The (001) surface of Pb2CdS3 (space group Cmcm) (11.7 Å film) was studied in hybrid DFT (HSE06), where its electron affinity (EA) equals 3.01 eV.
a La₅Sn₂Ge(010) slab (space group Pbam) (12.7 Å slab) was studied in mBEEF, where its near-Fermi-level density of states (DOS, window half-width ≈ 0.2 eV) equals 0.857 states/eV per atom.
Within hybrid DFT (HSE06), an AgInHfS₃(110) slab (space group Cmcm) (3.5 Å slab) is found to have an electron affinity (EA) of 4.24 eV.
As measured, undoped In2S3 (beta, tetragonal, I41/amd) has a band gap of 2.0 eV (single crystal, optical absorption). Within r²SCAN+D4, Se_{S} in ε-indium sulfide (1-in-24 replacement) is found to have a calculated largest energy gap near the Fermi level of 1.004 eV and a calculated energy of the lowest unoccupied state relative to the highest occupied state of 1.004 eV.
Within hybrid DFT (HSE06), a ST12 germanium(100) slab (11.9 Å film with H-terminated surfaces) is found to have a calculated Eg of 1.62 eV.
Within vdW-DF2, neutral Bᵢ in Sc₃AlO (space group Pm-3m) (cell size N_atoms = 40) is found to have a near-Fermi-level density of states (DOS, window half-width ≈ 0.4 eV) of 0.636 states/eV per atom.
Neutral Nᵢ in Co₂PtNi (space group P4/mmm) (32-atom cell, chemical potentials of the pure elements) was studied in DFT (r2SCAN), where its E_form equals 0.71 eV.
Within r²SCAN+SOC, Y_{La} (next to 1 Bi, 3 Sb and 2 Te) in La₆BiSb₃Te₂ (space group P-1) (1-in-18 replacement) is found to have a near-Fermi-level density of states (DOS, window half-width ≈ 0.4 eV) of 0.380 states/eV per atom.
Within HSE06+D3, bismuth diselenide (space group C2/m) is found to have a mean nearest-neighbour distance of Se of 2.526 Å.
The (10-10) surface plane of cesium hexachloroplumbate(IV) (space group P-3m1) (6.3 Å slab) was studied in DFT (LDA), where its VBM depth below vacuum equals 6.31 eV.
Pb₄SSe₃ (space group P2₁/m) was studied in DFT (LDA), where its calculated largest energy gap near the Fermi level equals 0.216 eV and its calculated energy of the lowest unoccupied state relative to the highest occupied state equals 0.216 eV.
Within DFT (PBEsol), a (100) film of YMnPdSi2 (about 8 Å thick, with Cu for the outermost Mn) is found to have a mean nearest-neighbour distance of 2.471 Å, a thickness excluding van der Waals radii of 6.307 Å and a distance from a substituent to the closest unsubstituted atom of the slab of 2.287 Å.
Within DFT (r2SCAN), a Hf₂Zr₂TiN₅(110) slab (space group I4mm) (9.0 Å slab) is found to have a near-Fermi-level density of states (DOS, window half-width ≈ 0.2 eV) of 0.417 states/eV per atom.
S_{O} in rutile vanadium dioxide (space group P4₂/mnm) (1-in-16 replacement) was studied in DFT (r2SCAN), where its near-Fermi-level density of states (DOS, window half-width ≈ 0.4 eV) equals 0.227 states/eV per atom, its spin polarisation in the vicinity of the Fermi level equals 98.79 %, its net μ_spin per cell equals 8 Bohr magnetons and its largest atomic spin magnetic moment equals 1.123 Bohr magnetons.
Within DFT (PBEsol), neutral V_{Te} (next to 1 Ca, 3 Pb and 2 Sn) in CaPb₂SnTe₄ (space group P2/m) (32-atom cell, chemical potentials of the pure elements) is found to have an E_form of 2.24 eV.
A neutral Ga interstitial in Ga4BNP4 (space group Cm) (30-atom cell) was studied in hybrid DFT (HSE06), where its calculated largest energy gap near the Fermi level equals 0.730 eV and its calculated energy of the lowest unoccupied state relative to the highest occupied state equals 0.000 eV.
a Mg₃Gd(110) slab (space group Fm-3m) (5.1 Å slab) was studied in DFT (PBEsol) (remark: not the ground state), where its near-Fermi-level density of states (DOS, window half-width ≈ 0.2 eV) equals 1.373 states/eV per atom, its spin polarisation in the vicinity of the Fermi level equals -31.56 % and its largest atomic spin magnetic moment equals 7.103 Bohr magnetons.
Within DFT (PBEsol), neutral Mnᵢ in RbMnO₆I (space group P312) (cell size N_atoms = 27) (remark: doubtful: the moment doesn't fit the electron count, so bands are partly filled on this k-mesh) is found to have a net μ_spin per cell of 15.34 Bohr magnetons and a largest atomic spin magnetic moment of 3.628 Bohr magnetons.
W substituting for Hf in HfTi5N5 (space group C2/m) (1 in 4) was studied in DFT (r2SCAN), where its near-Fermi-level density of states (DOS, window half-width ≈ 0.4 eV) equals 0.465 states/eV per atom.
Within HISS, ZrRuFeSn (space group P-43m) is found to have a calculated Eg of 1.65 eV.
Within hybrid DFT (HSE06), Pb_{Ag} in Mg₂AgInSe₄ (space group Cm) (1-in-4 replacement) (remark: doubtful: it includes the strain energy of another functional's geometry) is found to have a ΔE_sub of 1.16 eV.
Within DFT (r2SCAN), Sc₅As₄Se (space group Immm) is found to have a unit-cell parameter a of 3.871 Å, a b-axis lattice constant of 5.464 Å and a cell length c of 19.36 Å.
A neutral Mg vacancy (site 2 of 2) in Mg2CdSn3O6 (space group Cm) (48-atom cell, from the pure elements) was studied in DFT (LDA) (remark: doubtful: it includes the strain energy of another functional's geometry), where its E_form equals 6.84 eV.
A neutral Cu interstitial in KHO (space group P21/c) (24-atom cell) was studied in hybrid DFT (HSE06), where its maximum host-atom displacement Δr_max equals 2.391 Å.